DFT results

r2SCAN+rVV10 gives AlB3P4 (P-6m2, No. 187) a theoretical smallest direct gap of 0.399 eV.
GGA-PBEsol predicts that ZB InP has a volume per atom of 25.3 Å3/atom. Experimentally, InP (F-43m) has a volume of 25.03 Å³/atom (diffraction).
MACE-MPA-0 (machine-learned potential) predicts that BaSnZr2O6 (I-42m, No. 121) (remark: without LO-TO splitting) has a highest-frequency Γ mode without LO–TO splitting of 744 cm^-1.
PET-OMat-S (machine-learned potential) gives TiCuAl2 (Pmn21) a volume per atom of 14.9 Å3/atom.
optB88-vdW predicts that Li2TaNbO6 (R-3, No. 148) has a directionally averaged hole effective mass (harmonic mean) of 1.716 m_e.
MACE-MPA-0 (machine-learned potential) predicts that B3Sb2As (Imm2, No. 44) (-0.75% biaxial strain in the (001) plane) has a volume per atom of 16.7 Å3/atom.
DFT-LDA gives Pb2FeNbO6 (P4/mmm) (on the lattice of Ba2FeNbO6) a density of states N(E) averaged over approximately E_F ± 0.2 eV of 0.313 states/eV per atom, a spin polarisation of the electronic states near the Fermi level of -46.07 % and a maximum spin magnetic moment on a single atom of 3.052 μB. Experimentally, unstrained PbFe0.5Nb0.5O3 (alloy, rhombohedral perovskite, R3) has an ordered moment of 0.8 μB (polycrystal, for Fe, 77 K, neutron diffraction).
MACE-MPA-0 (machine-learned potential) predicts that Pb3Ti2SiO9 (P4/mmm, No. 123) has a lowest optical phonon frequency at Γ (imaginary shown as negative) of -332.2 cm^-1.